Within WC, HfSiO4 [Cmmm] is found to have a mean electron mass of 0.52 electron masses. ordered Ge0.125Si0.875 [Amm2] was studied in DFT (PBE), where its mean electron mass equals 0.31 electron masses. In the lab, CaTiO3 (Pnma) at ambient pressure shows a volume of 11.17 Å³/atom (298 K, diffraction). cubic CaTiO3 [Pm-3m] (pressure: 12 GPa) was studied in rigid-ion Morse (force field), where its volume equals 10.7 Å³ per atom. Within DFT (PBE), YLuO3 [P63/mmc] is found to have a calculated band gap of 3.38 eV. Within DFT (PBEsol), ordered Sn0.125Si0.875C [R3m] ([0001], [1-100] shear strain component = +3.6%) is found to have a mean distance to the nearest neighbour of 1.893 Å, a shortest distance from C to its first shell of neighbours of 1.841 Å and a longest distance from C to its first shell of neighbours of 2.052 Å. hexagonal InGaO3 (-1.5% (11-20) biaxial strain) was studied in GLLB-SC (remark: doubtful), where its hole mass (harmonic mean over directions) equals 1.677 m_e. Experimentally, unstrained SiC (24-layer polytype, R3m) has a volume of 10.37 Å³/atom (diffraction). 24R-SiC [R3m] (-1.2% biaxial strain in the (0001) plane) was studied in DFT (PBE), where its volume equals 10.3 Å³ per atom. ScInGa2O6 [R3] was studied in DFT (PBE), where its calculated band gap equals 3.12 eV. ordered Sc0.75In0.25N [C2/m] was studied in PET-OMAD-S+D3(BJ) (machine-learned potential), where its energy of formation equals -1.64 eV per atom. ordered Hf0.25Ti0.75O2 [Cmmm] (+3% (010) biaxial strain) was studied in GFN1-xTB (tight binding), where its calculated smallest direct gap equals 1.437 eV. MgSnP2 [I-42d] was studied in GLLB-SC, where its calculated band gap equals 2.41 eV. ordered Hf0.75Zr0.25O2 [P-4m2] (-1% (100) biaxial strain) was studied in r2SCAN meta-GGA, where its mean electron mass equals 1.02 electron masses. Within DFT (PBE), TaSbS5 [I4mm] (remark: doubtful: it includes the strain energy of another functional's geometry) is found to have an energy of formation of -0.19 eV per atom. ZnGeNAs [P3m1] (pressure: 5 GPa) was studied in DFT (PBE), where its lattice constant a equals 3.472 Å, its lattice constant c equals 6.269 Å, its density equals 5.758 g/cm³, its mean distance to the nearest neighbour equals 2.112 Å, its shortest distance from As to its first shell of neighbours equals 2.388 Å and its longest distance from As to its first shell of neighbours equals 2.449 Å. Within DFT (PBEsol), a sheet of SbVC2 (-1.2% biaxial strain in its plane) (remark: doubtful) is found to have an electron affinity of 5.37 eV. Within PBE+D3(BJ), PbSi4C7 [P-6] (+1.5% uniaxial strain along [1-100], other dimensions held) is found to have an energy relative to the unstrained cell of 4.755 meV/atom and a uniaxial stress, positive in tension of 7.588 GPa.